formula, space group, system, method, remark, result, measured
BP, -, sheet, PBEsol, without LO-TO splitting, top zone-centre optical mode 971 1/cm, -
alpha-silicon nitride, -, -1.5% biaxial strain in the (0001) plane, PET-OMAD-S (machine-learned potential), -, strain energy 6.721 meV/atom; mean biaxial stress (tension positive) -6.931 GPa, -
L10 NiFe, No. 123, -, r²SCAN, -, density of states within about 0.2 eV of the Fermi energy 0.592 states/eV per atom; Fermi-surface average of vF 5.368 10⁵ m/s; electron spin polarization in an energy window around EF -55.93 %; maximum local spin moment 2.930 μ_B, "Fe0.5Ni0.5 (alloy, Fm-3m): ordered moment = 2.6 μB (for Fe, neutron diffraction and magnetometry)"
Al3 As1 Sb2, No. 119, -, LDA, -, E_form -0.22 eV atom⁻¹, -
Al1 B3 N4, No. 12, -1% biaxial strain in the (001) plane, r2SCAN+rVV10, doubtful: the cell may not be fully relaxed, conduction-band effective mass 0.97 mₑ, -
Ti2NiCu, P21/m, -, PET-OMat-S (machine-learned potential), -, E_form -0.25 eV atom⁻¹, -
CuBr₂ (copper(II) bromide), -, freestanding sheet, PET-OMat-S (machine-learned potential), -, min. optical phonon freq. at Γ (imag. as negative) -35.10 1/cm, -
Hf1 Sn1 Te4, No. 82, -2.4% biaxial strain in the (001) plane, optB88-vdW, doubtful: the gap is so narrow that the bands may be inverted, hole conductivity effective mass (directional harmonic mean) 0.464 mₑ, -
Cu2 Ni1 Ti1, No. 216, -, PBE, -, density of states within about 0.2 eV of the Fermi energy 0.902 states/eV per atom; Fermi-surface average of vF 3.175 10⁵ m/s, -
SrMn2O3, Cmmm, -, revPBE, -, density of states within about 0.2 eV of the Fermi energy 0.366 states/eV per atom; electron spin polarization in an energy window around EF -34.52 %; maximum local spin moment 2.855 μ_B, -
InSb (indium antimonide), No. 59, -, HSE06, -, calculated bandgap 0.00 eV, "InSb (sphalerite, F-43m): band gap = 0.17 eV (300 K, direct)"
Ti2CuAl, P4/mmm, -1% biaxial strain in the (001) plane, EAM (force field), -, volume per atom 16.0 A^3/atom, -
rock-salt hafnium nitride, -, +1.2% biaxial strain in the (001) plane, optB88-vdW, -, min. optical phonon freq. at Γ (imag. as negative) 460.3 1/cm, -
calcite-type aluminum orthoborate, -, -, MACE-MPA-0 (machine-learned potential), -, K0 216 GPa, bulk modulus = 207.2 GPa (synchrotron powder XRD in a diamond anvil cell at room temperature)
In2 P2 Pb1, No. 63, +1.6% uniaxial strain along [100], PBE, -, volume per atom 26.7 A^3/atom, -
Bi1 Li2 Nb1 O6, No. 225, -, r²SCAN, -, E_form -1.85 eV atom⁻¹, -